First-principles data

K2CdGeS4 in I-4
functional: rMS-RPBEl
electron band mass: 0.45 m_0

zinc-blende copper(II) oxide, uniaxial strain ε = -1.2% along [110]
functional: HISS
calculated energy gap: 0.00 eV

Zr2VSi2 in P4/mbm, on the lattice of Nb2VSi2
functional: r2SCAN
ab-plane electron-phonon resistivity at 300 K: 12.71 μΩ·cm
c-axis electron-phonon resistivity at 300 K: 14.43 μΩ·cm
electron-phonon coupling constant λ: 0.150
electron MFP at 300 K: 13.57 nm

Na₂LiTlI₄ in Cmmm, No. 65, (010)-plane biaxial strain: -0.5%
functional: r2SCAN
remark: without LO-TO splitting
highest-frequency Γ mode without LO–TO splitting: 194 cm⁻¹

delafossite copper indium oxide in R3̄m, No. 166
functional: HISS
calculated energy gap: 2.68 eV

Ga₂Al₄N₅P in P3m1, No. 156
functional: HSE06
frequency of the lowest Γ-point optical mode (negative values denote imaginary frequencies): 72.98 cm⁻¹

α-SnS in Pnma, +2% biaxial strain in the (100) plane
functional: SCAN
remark: doubtful: the result may owe much to the strain of another method's geometry
calculated energy gap: 1.40 eV
lab value: unstrained SnS (orthorhombic, Pnma): band gap 1.08 eV

CaScB₄ in P6/mmm, No. 191
functional: HSEsol+SOC
average DOS within approximately ±0.2 eV of the Fermi level: 0.142 states/eV per atom

ZrIrAgAl in F-43m
functional: PBEsol
incompressibility: 174 GPa

HfCoNiSi₂ in I4̄m2, No. 119
functional: PBEsol+DMFT
largest screened d-shell local moment in the paramagnetic phase: 0.347 μ_B
highest instantaneous on-site magnetic moment of the d electrons: 1.367 μ_B
QP mass enhancement: 1.427

HfNbMo₃ in R3m, No. 160
functional: PBEsol
remark: without LO-TO splitting
highest-frequency Γ mode without LO–TO splitting: 233 cm⁻¹

RbLiO in F4̄3m, No. 216
functional: LDA
atomic volume: 17.6 Å³/atom
lab value: RbLiO (Pnma): volume 17.11 Å³/atom (diffraction)